First-principles data

When S₂Se₄TaTi₂ [#156] is calculated with HSE06+D3(BJ), the density of electronic states g(E) within roughly 0.2 eV on either side of the Fermi level is 0.200 states/eV per atom.
We ran r2SCAN on Co₃Pt₂Si₅ [#12] and found that its unit-cell edge length a is 13.27 Å, its unit-cell edge length b is 3.562 Å, its lattice parameter c is 5.525 Å, its ρ_calc is 9.469 g/cm^3, its average nearest-neighbour interatomic distance is 2.286 Å and its lattice parameter β (conventional cell) is 108.2 °.
When Li2TaO3 [C2/m] (C2/m order) is calculated with r2SCAN, the formation energy is -2.61 eV atom⁻¹.
When Ge₂MoNb₂ [#127] is calculated with PBEsol, the density of electronic states g(E) within roughly 0.2 eV on either side of the Fermi level is 0.637 states/eV per atom, the G_Hill is 104.5 GPa, the Hill Young's modulus EH is 267.4 GPa, the second-order elastic constant C11 is 331.8 GPa, the second-order elastic constant C12 is 154.1 GPa and the second-order elastic constant C13 is 145.3 GPa.
We ran MN12-L on CuAlSeTe [R3m] and found that its calculated energy band gap is 0.00 eV.
When CuIn₄MnSc₂ [#38] is calculated with r2SCAN, the total magnetic moment per atom is 0.37 μB per atom.
We ran r2SCAN+rVV10 on MgAg2GeSe4 [P1] (remark: doubtful: it includes the strain energy of another functional's geometry) and found that its energy relative to the ordered I4̄ structure is 20.10 meV atom⁻¹.
We ran rVV10 on C₁₁H₁₇NO₃ [#1] (P = 2 GPa) and found that its unit-cell edge length a is 5.508 Å, its unit-cell edge length b is 6.227 Å, its lattice parameter c is 8.129 Å, its ρ_calc is 1.473 g/cm^3, its average nearest-neighbour interatomic distance is 1.162 Å and its shortest bond length from O to its first coordination sphere is 1.375 Å.
When A15 CoV₃ (under uniaxial strain of -3% in the [001] direction, other dimensions fixed) is calculated with r2SCAN+rVV10, the density of electronic states g(E) within roughly 0.2 eV on either side of the Fermi level is 0.638 states/eV per atom, the strain-induced change in total energy is 16.70 meV atom⁻¹ and the longitudinal stress in uniaxial tension (+) or compression (−) is -14.96 GPa.
When ordered Hf₀.₅Ti₀.₅S₂ [#82] is calculated with GLLB-SC, the hole effective mass mh* harmonically averaged over directions is 2.074 mₑ.
We ran r2SCAN on CoFe₃MnPd [#156] and found that its unit-cell edge length a is 4.132 Å, its lattice parameter c is 5.178 Å, its ρ_calc is 8.410 g/cm^3, its average nearest-neighbour interatomic distance is 2.471 Å, its shortest bond length from Mn to its first coordination sphere is 2.549 Å and its maximum distance from Mn to its first-shell neighbors is 3.055 Å.
In the lab, In2O3 (R-3c) shows a volume of 12.61 Å³/atom (diffraction). When In2O3 [Cmc21] is calculated with r2SCAN, the average volume per atom is 19.4 A^3/atom.
We ran HSE06 on MgSe₂Te₄Zn₅ [#156] and found that its calculated lowest direct bandgap is 1.664 eV.
We ran HSE06 on Cd₃Mg₂Se₄Te [#44] (same cell size and shape as Mg₂Zn₃Se₄Te) and found that its calculated energy band gap is 2.13 eV.
When hcp cadmium metal [#194] (P = 1.5 GPa) is calculated with optB88-vdW, the density of electronic states g(E) within roughly 0.2 eV on either side of the Fermi level is 0.312 states/eV per atom.
When MoCoGaC [P-3m1] is calculated with PBEsol, the density of electronic states g(E) within roughly 0.2 eV on either side of the Fermi level is 0.413 states/eV per atom.
We ran RPA@PBEsol on PtCoAl [P63/mmc] (remark: doubtful: it includes the strain energy of another functional's geometry) and found that its ΔE (vs. C2/m phase) is 159.6 meV atom⁻¹.
When CdLaOP [#166] is calculated with MACE-MPA-0 (machine-learned potential) (remark: without LO-TO splitting), the highest phonon wavenumber at q = 0 (without LO–TO splitting) is 426 cm^-1.
When C₂₂H₁₂S₂ [#4] (P = 4 GPa) is calculated with rVV10, the calculated energy band gap is 1.11 eV.
We ran r2SCAN+SOC on Hf₄Ir₄Mo₃WZr₄ [#215] (+3% (001) biaxial strain) and found that its average volume per atom is 18.4 A^3/atom.
In experiments on Se (phase not stated) at ambient pressure, the density is 4.79 g/cm³ (at STP). We ran r2SCAN+D3(BJ) on selenium [#67] (P = 4.5 GPa) (remark: doubtful: the cell's symmetry or starting geometry may have kept it from a lower structure) and found that its unit-cell edge length a is 4.302 Å, its unit-cell edge length b is 9.702 Å, its lattice parameter c is 4.261 Å, its ρ_calc is 5.899 g/cm^3, its average nearest-neighbour interatomic distance is 2.221 Å and its shortest bond length from Se to its first coordination sphere is 2.221 Å.
We ran PBEsol on As₅Ta₄ [#87] and found that its average volume per atom is 18.2 A^3/atom.
When hexagonal molybdenum disilicide (under uniaxial strain of -1% in the [112̄0] direction) is calculated with PBEsol (remark: doubtful: the gap is so narrow that the bands may be crossed or inverted), the calculated lowest direct bandgap is 0.541 eV.
We ran r2SCAN+rVV10 on C₁₀H₂F₄O₂Se [#2] and found that its effective mass of electrons is 1.06 mₑ.
When Bi₂O₄Sr₃Te₂ [#166] is calculated with r2SCAN+D3(BJ), the effective mass of electrons is 0.50 mₑ.
When Ga4SeS3 [C2/m] (C2/m order with 50% unlike pairs) is calculated with BLYP (remark: doubtful: it includes the strain energy of another functional's geometry), the energy relative to the ordered Cm structure is -2.612 meV atom⁻¹.
When Sn3STe5 [P3m1] is calculated with HSE06+D3(BJ), the calculated energy band gap is 0.00 eV.
We ran HSE06 on CoHf₂In [#123] (AFM, alternating (001) planes) and found that its density of electronic states g(E) within roughly 0.4 eV on either side of the Fermi level is 0.530 states/eV per atom and its highest spin moment of any atom is 1.651 μB.
When lithium barium orthosilicate [#121] (-2% (100) biaxial strain) is calculated with HSE06, the calculated lowest direct bandgap is 6.565 eV and the optical transition energy (median) is 12.82 eV.
When NiRh₂Ru₇ [#156] is calculated with LDA (remark: doubtful: it includes the strain energy of another functional's geometry), the formation energy is 0.03 eV atom⁻¹.
We ran HSE06+D3(BJ) on C₂₂H₂₄Se₄ [#2] and found that its calculated lowest direct bandgap is 2.222 eV and its hole effective mass mh* harmonically averaged over directions is 1.615 mₑ.
We ran SG4 on Pb2Mg2SSe3 [P4mm] and found that its average volume per atom is 23.9 A^3/atom.